Within r2SCAN+rVV10, CsSbF6 (space group R-3) is found to have a min. optical phonon freq. (Γ point) of 79 cm-1 and a max. Gamma-point phonon frequency (incl. LO/TO splitting) of 678 cm-1. Within r²SCAN, ZnTiB2O6 (space group R-3) is found to have a crystal density of 4.21 g/cm³ and a cohesive energy (E_coh) of 6.16 eV/atom. HgPbSe2 (space group P3m1) was studied in r2SCAN with spin-orbit coupling, where its single-axis share of the spin texture at the conduction band minimum in r²SCAN equals 50 %, its r2SCAN spin splitting at the conduction band minimum equals 0.000 meV, its r²SCAN spin-splitting energy ΔE at the VBM equals 24 meV, its Rashba parameter at the conduction band minimum (r2SCAN) equals 0.24 eV Å and its valley splitting energy at the top of the valence band with the r2SCAN meta-GGA equals 24 meV. Within LDA, PbAu3K2 (space group Pmma) is found to have a volume of 27 Å³/atom. La2CaSbPo2 (space group P-3m1) was studied in r2SCAN+rVV10, where its formation energy from the elements equals -1.6 eV/atom. Within r²SCAN, In2Cd2Ag4Pd (space group Fmmm) is found to have a formation energy from the elements of -0.1 eV/atom. Within PBEsol, CaSbTe2 (space group P4/mmm) is found to have a crystal density of 5.59 g/cm³ and a DOS(E_F) of 0.35 per eV per atom. Au4SrAs2 (space group R-3m) was studied in r²SCAN, where its crystal density equals 11.54 g/cm³, its formation energy with respect to competing phases equals 125 meV/atom, its cohesive energy (E_coh) equals 3.37 eV/atom and its DOS(E_F) equals 0.14 per eV per atom. Within r2SCAN+rVV10, AgTlS (space group Pnma) is found to have a formation energy from the elements of -0.3 eV/atom. Experiment gives it a formation enthalpy of -72.91 kJ/mol (298 K, EMF). NaSbTe2 (space group I41/amd) was studied in r2SCAN+rVV10, where its total magnetic moment per atom equals 0.0 Bohr magnetons per atom. Within r2SCAN+rVV10, InBr3 (space group C2/m) is found to have a volume of 31 Å³/atom. In the lab, it shows a volume of 30.33 Å³/atom (diffraction). Within r²SCAN, NbTi2H2 (space group I4/mmm) is found to have a crystal density of 5.64 g/cm³, a cohesive energy (E_coh) of 4.33 eV/atom and a DOS(E_F) of 0.977 per eV per atom. Within r²SCAN, 3R-GaCuO2 is found to have a volumetric heat capacity at 298 K in the harmonic approximation (r2SCAN) of 2.92 MJ/(m³·K). Within r²SCAN, Ca3SbH(BH4)2 (space group P21) (no spin) is found to have a computed lowest direct bandgap of 2.15 eV. Within phonons alone in PBEsol, at 300 K, ScLaGeH (space group I4/mmm) is found to have an electron mean free path at 300 K of 8.1 nm. Within r²SCAN, LuAuTe2 (space group P-421m) is found to have a clamped-ion dielectric permittivity ε(∞) of 13.10. matlockite-type SrBrF was studied in r2SCAN, fully quasi-harmonic, where its fully quasi-harmonic mean linear thermal expansivity at T = 300 K computed with r2SCAN equals 34.5 ppm/K. RhInTe2 (space group P-3m1) was studied in r²SCAN, where its ρ(300 K) equals 39 uOhm cm. Within PBEsol, Rh6ThLu (space group Fm-3m) (wavelength: 633, thickness: 10) is found to have a CIELAB yellow-blue coordinate b* of 30, a metric chroma (C*) of 30, a flat-surface solar absorptance of 32 %, a visible light transmittance of a film 10 nm thick of 30 %, a hyperbolic window width ΔE of 0.00 eV and a ΔR between polarizations at 633 nm of 0 points. Within r²SCAN, HgLaO2F (space group Pnma) is found to have a volume of 19 Å³/atom. beta-brass (ZnCu) was studied in r2SCAN+rVV10, where its minimum ħω_p over polarizations equals 9.91 eV, its flat-surface solar absorptance equals 15 %, its −Re(ε)/Im(ε) at a wavelength of 532 nm equals 7.52, its 532 nm reflectivity equals 91 %, its visible light transmittance of a film 10 nm thick equals 70 % and its ΔR between polarizations at 532 nm equals 0 points. antiperovskite CdNi3C was studied in r²SCAN, where its minimum over directions of the r2SCAN phonon-limited resistivity ρ at 300 K equals 92.73 uOhm cm. Within HSE06, RbPbIBr2 (space group P4/mbm) is found to have a computed electronic band gap of 2.1 eV. RhReAs2Te2 (space group Pc) was studied in r2SCAN+rVV10, where its volume equals 20 Å³/atom.